Simulation summary

We ran LC-ωPBE on BST50 [Fm-3m, #225] (on the r2SCAN structure) and found that its calculated band gap is 8.52 eV. When Ba0.5Sr0.5TiO3 (alloy, Pm-3m) is measured, the optical gap is 3.05 eV (film, spin-coated at 5500 rpm on Si, annealed at 850 C, Tauc plot from reflectance). When alpha-cadmium phosphide [P4_2/nmc, #137] is calculated with DFT-PBEsol, the volume is 23.1 Å³/atom. Measurements on Cd3P2 (Pn-3m) find a volume of 22.25 Å³/atom (diffraction). When orthorhombic gadolinium aluminate is calculated with optB88-vdW, the volume is 10.5 Å³/atom. Experiment gives it a volume of 10.38 Å³/atom (295 K, diffraction). When FeGe(OH)6 [P1] is calculated with rev-vdW-DF2, the spin moment of Fe is 3.40 μB. When FeI2 [P-3m1] is calculated with DFT (r2SCAN), the spin moment of Fe is 3.54 μB. Experimentally, it has an ordered moment of 3.7 μB (CdI2 type, for Fe). We ran revPBE on CsYCdSe3 [Cmcm, #63] and found that its lattice constant a is 4.355 Å, its lattice constant b is 16.798 Å and its lattice constant c is 11.348 Å. Experimentally, it has a = 4.239, b = 15.819, c = 11.064 Å (153 K, diffraction, on the paper's own axes). We ran DFT (r2SCAN) on spinel LiTi2O4 [Fd-3m] and found that its lattice constant a is 8.388 Å. Measurements on LiTi2O4 (Fd-3m) find a = 8.403 Å (normal spinel, powder x-ray diffraction). When wurtzite BeO [P63mc] is calculated with DFT (r2SCAN), the volume is 6.9 Å³/atom. Measurements on it find a volume of 6.90 Å³/atom (diffraction). When CaTe2O5 [P21/c] (on the r2SCAN+rVV10 structure) is calculated with DFT (r2SCAN), the electronic permittivity is 3.66. When filled skutterudite CeFe4P12 is calculated with r2SCAN-L, the lattice constant a is 7.802 Å. When it is measured, a = 7.792 Å (filled skutterudite, X-ray diffraction). When skutterudite cobalt triarsenide is calculated with PBEsol, at 300 K with vibrations, on the crystal relaxed again in that, the volume is 17.1 Å³/atom. Measurements on CoAs3 (Im-3) find a volume of 17.26 Å³/atom (diffraction). When K2EuGeSe5 [P2_1/c, #14] is calculated with vdW-DF3-opt2, the lattice constant a is 11.798 Å, the lattice constant b is 9.885 Å, the lattice constant c is 8.737 Å and the cell angle β is 89.58 degrees. We ran PBE0 on calcium metaniobate [Pbcn, #60] (on the r2SCAN structure) and found that its calculated least direct gap is 6.19 eV. We ran revPBE+D3 on RTA (rubidium titanyl arsenate) (remark: of the electrons alone, at long wavelengths) and found that its refractive index is 1.96 and its birefringence is 0.120. Experiment gives it a refractive index of 1.8294 (at 633 nm, least principal value) and a size of the birefringence of 0.0782 (at 1064 nm). We ran HSE06+D3 on erbium orthoferrite [Pnma, #62] (remark: in its own antiferromagnetic order; 4f moments left out) and found that its net moment is 0.00 μB/atom. When calcium hydroxide [P-3m1, #164] is calculated with hybrid DFT (HSE06), the lattice constant a is 3.599 Å and the lattice constant c is 4.988 Å. Measurements on it find a = 3.593, c = 4.909 Å (portlandite (CdI2 type), 299 K, X-ray diffraction). We ran vdW-DF2 on Na2ZnGe2Se6 [I4/mcm, #140] and found that its lattice constant a is 8.085 Å and its lattice constant c is 19.693 Å. When it is measured, a = 7.757, c = 18.734 Å (293 K, diffraction). We ran r2SCAN0 on cubic strontium titanate [Pm-3m, #221] and found that its elastic constant C33 is 381 GPa, its elastic constant C44 is 135 GPa and its elastic constant C66 is 135 GPa. Experiment gives it a C44 of 125 GPa (cubic perovskite, resonant ultrasound spectroscopy). We ran DFT (r2SCAN) on monoclinic cupric oxide [C2/c, #15] and found that its calculated band gap is 0.40 eV. We ran DFT-PBE on AlSb [F-43m] and found that its calculated least direct gap is 1.27 eV. Experiment gives it a smallest direct gap of 2.22 eV (zincblende, 298 K, electroreflectance). When cobalt triantimonide [Im-3, #204] is calculated with OFR2, the lattice constant a is 8.997 Å. As measured, CoSb3 (Im-3) has a = 9.039 Å. We ran BEEF-vdW on SrCd2Sb2 [P-3m1, #164] and found that its volume is 32.3 Å³/atom. In experiments on SrCd2Sb2 (P-3m1), the volume is 30.04 Å³/atom (diffraction). When triclinic copper tungstate is calculated with hybrid DFT (HSE06) (remark: in its own antiferromagnetic order), the net moment is 0.00 μB/atom. When wurtzite CdS [P63mc] is calculated with HSE06+D3, the calculated band gap is 2.28 eV. When it is measured, the band gap is 2.4 eV (greenockite). We ran DFT-PBEsol on orthorhombic heptachromium tricarbide and found that its volume is 9.1 Å³/atom. Experiment gives Cr7C3 (Pnma) a volume of 9.63 Å³/atom (diffraction). When L12 Cu3Au is calculated with DFT-PBEsol, the volume is 12.8 Å³/atom. In experiments on it, the volume is 13.08 Å³/atom (diffraction). When orthorhombic barium orthosilicate is calculated with vdW-DF-cx, the lattice constant a is 7.483 Å, the lattice constant b is 5.759 Å and the lattice constant c is 10.184 Å. Experiment gives it a = 7.507, b = 5.811, c = 10.22 Å (powder XRD, on the paper's own axes). When NaCl-type rubidium iodide is calculated with HSEsol, the calculated least direct gap is 4.79 eV. Experiment gives it a band gap of 6.1 eV (rocksalt). We ran DFT (r2SCAN) on MAX-phase Ti2GeC and found that its longitudinal speed of sound is 7.53 km/s, its transverse speed of sound is 4.51 km/s and its Debye temperature is 627 K. Measurements on it find a Debye temperature of 728 K (211 MAX phase, from elastic constants). We ran r2SCANh on AgAsSe2 [R-3m, #166] and found that its volume is 21.4 Å³/atom. In the lab, AgAsSe2 (R-3m) shows a volume of 22.54 Å³/atom (diffraction). We ran optB88-vdW on monoclinic chromium(III) chloride and found that its spin moment of Cr is 2.67 μB. As measured, CrCl3 (vacancy-ordered CdCl2 type) has an ordered moment of 3 μB (for Cr). When Mn2SiO4 [Pnma] is calculated with SCAN, the longitudinal speed of sound is 6.88 km/s, the transverse speed of sound is 3.46 km/s and the Debye temperature is 510 K. When it is measured, the longitudinal speed of sound is 6.99 km/s (300 K, isotropic average, from elastic constants), the transverse speed of sound is 3.636 km/s (olivine, single crystal, 298 K, Hill average of single-crystal constants, resonance) and the Debye temperature is 535 K (300 K, from elastic constants).